When orthorhombic cadmium orthosilicate (Pnma, No. 62) is calculated with HSE06 with spin-orbit coupling where it matters, over all directions, the mean electron effective mass is 0.38 m_e.
We ran HSE06 with spin-orbit coupling where it matters, over all directions on hexagonal Ag<sub>7</sub>AuAl<sub>8</sub>O<sub>16</sub> (P-6m2, No. 187) (carriers: electrons) and found that its mean electron effective mass is 0.62 m_e.
We ran r2SCAN meta-GGA on monoclinic strontium dialuminate (C2/c, No. 15) and found that its mean electron effective mass is 0.44 m_e.
When HP-bismuth trioxide is calculated with r2SCAN, without spin-orbit coupling, over all directions, the mean electron effective mass is 0.34 m_e.
We ran HSE06 with spin-orbit coupling where it matters, over all directions on orthorhombic GaTa<sub>3</sub>O<sub>9</sub> (Pmma, No. 51) and found that its mean electron effective mass is 0.91 m_e.
We ran r2SCAN, over all directions on chalcopyrite magnesium germanium phosphide and found that its mean electron effective mass is 0.48 m_e.
When monoclinic MgZn<sub>3</sub>O<sub>4</sub> (Cm, No. 8) is calculated with HSE06 with spin-orbit coupling where it matters, over all directions, the mean electron effective mass is 0.29 m_e.
When cubic Sr<sub>16</sub>Co<sub>7</sub>InNb<sub>8</sub>O<sub>48</sub> (Fm-3m, No. 225) is calculated with r2SCAN+U, without spin-orbit coupling, over all directions, the mean electron effective mass is 0.65 m_e.
When rhombohedral Ca<sub>3</sub>GeN<sub>3</sub> (R-3, No. 148) is calculated with r2SCAN, without spin-orbit coupling, over all directions, the mean electron effective mass is 0.86 m_e.
We ran r2SCAN+rVV10, without spin-orbit coupling, over all directions on tetragonal magnesium indium telluride (I-4, No. 82) and found that its mean electron effective mass is 0.21 m_e.
When rhombohedral Ag<sub>24</sub>OS<sub>7</sub>F<sub>8</sub> (R3, No. 146) is calculated with r2SCAN, without spin-orbit coupling, over all directions, the mean electron effective mass is 0.39 m_e.
When Cu24SbP7Se16S16 (Cm) (carriers: electrons) is calculated with HSE06 without spin-orbit coupling, over all directions, the mean electron effective mass is 1.34 m_e.
We ran r2SCAN, without spin-orbit coupling, over all directions on tetragonal CuBe<sub>2</sub>InS<sub>4</sub> (I-42m, No. 121) and found that its mean electron effective mass is 0.32 m_e.
We ran HSE06 with spin-orbit coupling where it matters, over all directions on alpha-gallia and found that its mean electron effective mass is 0.26 m_e. In experiments on Ga2O3 (alpha (corundum, rhombohedral), R-3c), the electron mass is 0.297 m_e (film, in the basal plane, infrared ellipsometry).
When orthorhombic RbCu<sub>2</sub>VS<sub>4</sub> (Ama2, No. 40) is calculated with r2SCAN, without spin-orbit coupling, over all directions, the mean electron effective mass is 4.81 m_e.
We ran r2SCAN, without spin-orbit coupling, over all directions on monoclinic Cu<sub>2</sub>B<sub>2</sub>Se<sub>3</sub>S (C2, No. 5) and found that its mean electron effective mass is 0.45 m_e.
When alpha-strontium aluminate is calculated with HSE06 with spin-orbit coupling where it matters, over all directions, the mean electron effective mass is 0.43 m_e.
We ran HSE06 with spin-orbit coupling where it matters, over all directions on orthorhombic Mg<sub>2</sub>WO<sub>5</sub> (Cmcm, No. 63) and found that its mean electron effective mass is 1.45 m_e.
When monoclinic zinc diphosphide (carriers: electrons) is calculated with HSE06 with spin-orbit coupling where it matters, the mean electron effective mass is 0.39 m_e.
We ran r2SCAN, without spin-orbit coupling, over all directions on monoclinic Ca<sub>2</sub>Ti<sub>3</sub>O<sub>8</sub> (C2/m, No. 12) and found that its mean electron effective mass is 2.26 m_e.
When orthorhombic Ge<sub>4</sub>Se<sub>9</sub> (Pca2<sub>1</sub>, No. 29) is calculated with r2SCAN+rVV10, without spin-orbit coupling, over all directions, the mean electron effective mass is 0.87 m_e.
When orthorhombic Ca<sub>2</sub>In<sub>2</sub>O<sub>5</sub> (Ima2, No. 46) is calculated with HSE06 with spin-orbit coupling where it matters, over all directions, the mean electron effective mass is 0.37 m_e.
When tetragonal barium triselenide (P-42<sub>1</sub>m, No. 113) is calculated with r2SCAN+rVV10, the mean electron effective mass is 0.57 m_e.
When BaCu2SiS4 (P3121) is calculated with r2SCAN meta-GGA, the mean electron effective mass is 0.29 m_e.